| crystal | space group | system | expt. | method | remark | result |
|---|---|---|---|---|---|---|
| Ba1 Ca1 Hg1 P2 | P1 | P1 ordering, 64% unlike pairs | - | vdW-DF-cx | doubtful: it includes the strain energy of another functional's geometry | energy relative to the Cmc21 ordering 73.98 meV atom⁻¹ |
| Sc4SiPS2 | Cmme | - | - | PBEsol | - | formation enthalpy -1.60 eV per atom |
| Sr2Pt | R-3m | - | - | SevenNet-l3i5 (machine-learned potential) | - | formation enthalpy -0.62 eV per atom |
| La3 Sb5 Ti1 | P63/mcm | - | - | PBEsol | - | formation enthalpy -1.04 eV per atom |
| Au1 O2 Y1 | P63/mmc | biaxially strained by +0.5% in the (0001) plane | - | HSE06@PBE | - | calculated direct gap E_g,dir 3.416 eV |
| B2 Co1 Fe1 | Amm2 | - | - | LDA | - | net spin moment 0.14 μ_B/atom |
| Ni2CuIn4 | R-3m | - | - | MACE-MPA-0 (machine-learned potential) | - | formation enthalpy -0.04 eV per atom |
| cubic lithium sulfide | - | - | - | GW (G0W0@PBE) | - | calculated band gap E_g 5.07 eV |
| Co2 Ni2 Pd1 Pt5 | P2/m | +2% [100] uniaxial strain | - | PET-OMat-S (machine-learned potential) | - | mean atomic volume 14.0 Å3/atom |
| Ag8Cu | P-3m1 | - | - | SG4 | - | mean atomic volume 16.1 Å3/atom |
| Fe1 Sc2 Ta1 | Imm2 | - | - | r²SCAN | - | bulk modulus K 109 GPa |
| copper zinc germanium sulfide | Ama2 | biaxially strained by -1% in the (001) plane | - | HSE06 | - | longest Ge bond length in the first coordination shell 2.281 angstrom; (001) out-of-plane strain 0.914 % |
| Co1 Fe2 | P-3m1 | biaxially strained by -1.2% in the (0001) plane | - | MEAM (force field) | - | mean atomic volume 11.4 Å3/atom |
| Sb3 Te4 | R-3m | under an applied pressure of 1.5 GPa | - | LDA | - | density of states within about 0.2 eV of the Fermi energy 0.487 states/eV per atom |
| Be1 Te2 Zn1 | Pm | - | - | PBEsol | - | mean atomic volume 24.9 Å3/atom |
| Al3 Ga5 S1 Se7 | P3m1 | under an applied pressure of 2 GPa | - | r2SCAN+D3(BJ) | - | electron band mass 0.60 m₀ |
| Bi3 O9 Ru1 Sc2 | P-3m1 | - | - | GAM | - | net spin moment 0.08 μ_B/atom |
| Fe1 Mn1 Ni1 Pt3 | P4mm | under an applied pressure of 4 GPa | - | r²SCAN | not the ground state | density of states within about 0.2 eV of the Fermi energy 0.820 states/eV per atom; spin polarization near the Fermi level -53.13 %; maximum atom-resolved spin moment 3.823 μ_B |
| CdScSbS | R3m | on the lattice of CdInSbS | - | HSE06 | - | calculated band gap E_g 1.07 eV |
| Er1 Mg1 Ni4 | F-43m | - | - | PBEsol | - | density of states within about 0.2 eV of the Fermi energy 1.701 states/eV per atom; spin polarization near the Fermi level -54.73 %; maximum atom-resolved spin moment 2.620 μ_B |
| HfTa3Nb3C7 | R3m | at 7.5 GPa | - | PBEsol | - | density of states within about 0.4 eV of the Fermi energy 0.306 states/eV per atom |
| Ni3 Ta2 | P4/nmm | biaxially strained by +1% in the (001) plane | - | r²SCAN | - | (001) out-of-plane strain -0.835 % |
| MoWPt4 | C2/m | - | - | MGGAC | - | calculated band gap E_g 0.00 eV |
| hexacyanocobaltic acid | P-31m | - | - | r²SCAN | - | mean atomic volume 12.4 Å3/atom |
| Au1 Pd12 Sn3 | P4/mmm | - | - | vdW-DF-cx | - | calculated band gap E_g 0.00 eV |
| YTlB2O6 | R-3 | - | - | mBJ | - | calculated direct gap E_g,dir 4.563 eV |
| Cr1 N4 Zr3 | R-3m | - | - | SevenNet-0 (machine-learned potential) | - | bulk modulus K 225 GPa |
| Co1 La1 N1 Pb1 | P4/nmm | - | - | PBEsol | - | net spin moment 0.13 μ_B/atom |
| Nb1 Re2 Te8 W1 | Imm2 | - | - | r2SCAN+rVV10 | - | mean atomic volume 26.1 Å3/atom |
| C8H8OS2 | P-1 | - | - | rVV10 | - | calculated band gap E_g 1.93 eV |
| Ir1 Rh1 Ta6 | Pm-3 | - | - | PBEsol | - | mean atomic volume 16.7 Å3/atom |
| zinc telluride | R3m | - | ZnTe (F-43m): Poisson's ratio 0.3 (isotropic average of measured elastic constants), longitudinal speed of sound 3.8 km/s (298 K), Debye temperature 230 K (calorimetric, low-temperature heat capacity) | Stillinger-Weber (force field) | - | C44 18.50 GPa; ν_VRH 0.327; longitudinal sound velocity v_l (polycrystalline) 3.719 km/s; isotropic aggregate V_S 1.888 km/s; θ_D from elastic constants 206.5 K |